Computed values

alpha-BiB3O6 (space group C2), -0.8% uniaxial strain along [001]
functional: DFT-PBEsol
cell volume per atom: 11.5 Å³/atom
observed: unstrained BiB3O6 (C2): volume 11.13 Å³/atom (diffraction)